At the rev-vdW-DF2 level, rutile SnO2 (space group No. 136) shows an elastic constant C33 of 387 GPa, an elastic constant C44 of 87.9 GPa and an elastic constant C66 of 188 GPa. Measurements on SnO2 (P42/mnm) find a C33 of 449.6 GPa (single crystal), a C44 of 103.1 GPa (single crystal, 300 K) and a C66 of 207 GPa (single crystal, ultrasonic pulse superposition).

At the revPBE level, HoMnO3 (space group No. 185) shows an elastic constant C33 of 296 GPa, an elastic constant C44 of 87.1 GPa and an elastic constant C66 of 54.3 GPa.

At the revTPSS level, hydroxyl topaz (Al2SiO4(OH)2) (space group No. 62) shows an elastic constant C33 of 273 GPa, an elastic constant C44 of 110 GPa and an elastic constant C66 of 96.0 GPa.

According to vdW-DF2, corundum-type Ti2O3 (space group R-3c) has an elastic constant C33 of 275 GPa, an elastic constant C44 of 88.9 GPa and an elastic constant C66 of 87.4 GPa.

According to rev-vdW-DF2, Ca2Fe2O5 (space group No. 62) has an elastic constant C33 of 197 GPa, an elastic constant C44 of 59.8 GPa and an elastic constant C66 of 57.0 GPa.

According to revPBE, NbN (space group Fm-3m) has an elastic constant C33 of 643 GPa, an elastic constant C44 of 72.0 GPa and an elastic constant C66 of 72.0 GPa. In experiments on it, the C44 is 117 GPa (295 K, neutron scattering).

According to OFR2, hcp Ho has an elastic constant C33 of 90.4 GPa, an elastic constant C44 of 28.8 GPa and an elastic constant C66 of 29.9 GPa. Experimentally, Ho (P63/mmc) has a C33 of 80.15 GPa (α, hcp, single crystal, 300 K, adiabatic) and a C44 of 25.9 GPa (295 K, measured values compiled by Hearmon).

According to revPBE, 3C-SiC (space group No. 216) has an elastic constant C33 of 376 GPa, an elastic constant C44 of 235 GPa and an elastic constant C66 of 235 GPa. As measured, it has a C44 of 256 GPa (cubic).

At the AM05 level, gupeiite (Fe3Si) shows an elastic constant C33 of 312 GPa, an elastic constant C44 of 166 GPa and an elastic constant C66 of 166 GPa. Measurements on it find a C44 of 135 GPa (single crystal, 293 K, ultrasonic).

At the r2SCAN+D4 level, rocksalt NaBr (space group No. 225) shows an elastic constant C33 of 50.0 GPa, an elastic constant C44 of 11.0 GPa and an elastic constant C66 of 11.0 GPa. Experiment gives it a C44 of 9.9 GPa (295 K).

According to HSEsol, rhombohedral Bi2Te3 (space group No. 166) has an elastic constant C33 of 29.3 GPa, an elastic constant C44 of 19.1 GPa and an elastic constant C66 of 26.9 GPa. Experimentally, it has a C33 of 52 GPa (Brillouin scattering near the c axis), a C44 of 25 GPa (Brillouin scattering near the c axis) and a C66 of 23.35 GPa (single crystal, 300 K, sound velocity).

At the PBE0 level, AlB2-type TiB2 (space group P6/mmm) shows an elastic constant C33 of 500 GPa, an elastic constant C44 of 282 GPa and an elastic constant C66 of 312 GPa. Measurements on it find a C33 of 440 GPa (single crystal), a C44 of 262.6 GPa (single crystal, 300 K) and a C66 of 302.7 GPa (resonant ultrasound spectroscopy).

According to BLYP, fcc Ca has an elastic constant C33 of 19.9 GPa, an elastic constant C44 of 8.9 GPa and an elastic constant C66 of 8.9 GPa. In the lab, it shows a C44 of 14 GPa (single crystal).

At the LAK level, zincblende HgTe shows an elastic constant C33 of 43.7 GPa, an elastic constant C44 of 19.4 GPa and an elastic constant C66 of 19.4 GPa. Measurements on it find a C44 of 22.2 GPa.

According to RPBE, post-perovskite CaPtO3 has an elastic constant C33 of 272 GPa, an elastic constant C44 of 52.6 GPa and an elastic constant C66 of 58.4 GPa.

According to MS2, LaB6 (space group No. 221) has an elastic constant C33 of 503 GPa, an elastic constant C44 of 89.7 GPa and an elastic constant C66 of 89.7 GPa. Experiment gives LaB6 (Pm-3m) a C44 of 90.1 GPa (single crystal, 300 K, sound velocity).

According to r2SCANh, CsCl-type CsBr has an elastic constant C33 of 30.8 GPa, an elastic constant C44 of 8.2 GPa and an elastic constant C66 of 8.2 GPa. When it is measured, the C44 is 7.5 GPa (CsCl type, single crystal, 298 K).

According to vdW-DF3-opt2, rocksalt KCl has an elastic constant C33 of 51.3 GPa, an elastic constant C44 of 6.2 GPa and an elastic constant C66 of 6.2 GPa. Measurements on it find a C44 of 6.2 GPa (rock-salt, single crystal, 293 K).

According to MS2, PdCrO2 delafossite has an elastic constant C33 of 556 GPa, an elastic constant C44 of 52.9 GPa and an elastic constant C66 of 74.3 GPa.

At the optB88-vdW level, rocksalt AgBr (space group No. 225) shows an elastic constant C33 of 67.6 GPa, an elastic constant C44 of 6.8 GPa and an elastic constant C66 of 6.8 GPa. Experimentally, it has a C44 of 7.2 GPa (bromyrite, single crystal, 299 K).

At the rVV10 level, antifluorite Na2S (space group Fm-3m) shows an elastic constant C33 of 55.9 GPa, an elastic constant C44 of 18.1 GPa and an elastic constant C66 of 18.1 GPa. Measurements on Na2S (Fm-3m) find a C44 of 21.3 GPa (antifluorite).

At the PBE+D3 level, post-perovskite CaIrO3 shows an elastic constant C33 of 342 GPa, an elastic constant C44 of 62.8 GPa and an elastic constant C66 of 74.9 GPa.

At the vdW-DF-cx level, Sr (space group Fm-3m) shows an elastic constant C33 of 14.9 GPa, an elastic constant C44 of 15.4 GPa and an elastic constant C66 of 15.4 GPa. Experimentally, Sr (Fm-3m) has a C44 of 9.9 GPa (from measured phonon spectra).

According to DFT (r2SCAN), Ta4AlC3 MAX phase has an elastic constant C33 of 393 GPa, an elastic constant C44 of 183 GPa and an elastic constant C66 of 151 GPa.